{"formula": "YGa2AlN4", "sg": "P2/m", "xc": "PET-OMAD-S (machine-learned potential)", "cell volume per atom [Å^3/atom]": 10}
{"formula": "Au2Th", "sg": "No. 191", "xc": "r²SCAN", "cell volume per atom [Å^3/atom]": 23, "measured": "volume = 22.06 Å³/atom (diffraction)"}
{"formula": "Al4AsP3", "sg": "P-43m", "xc": "RPBE", "cell volume per atom [Å^3/atom]": 22}
{"formula": "PdTeSe", "sg": "No. 14", "xc": "GGA-PBE", "cell volume per atom [Å^3/atom]": 23}
{"formula": "Ti3Sr2BaO9", "sg": "No. 164", "xc": "DFT-LDA", "cell volume per atom [Å^3/atom]": 12}
{"formula": "MoRb4S4", "sg": "No. 215", "xc": "GGA-PBE", "cell volume per atom [Å^3/atom]": 34}
{"formula": "BiSeI", "sg": "No. 62", "xc": "rev-vdW-DF2", "cell volume per atom [Å^3/atom]": 34, "measured": "volume = 32.34 Å³/atom (293 K, diffraction)"}
{"formula": "Ge2BiSbTe5", "sg": "No. 8", "xc": "DFT-LDA", "cell volume per atom [Å^3/atom]": 30}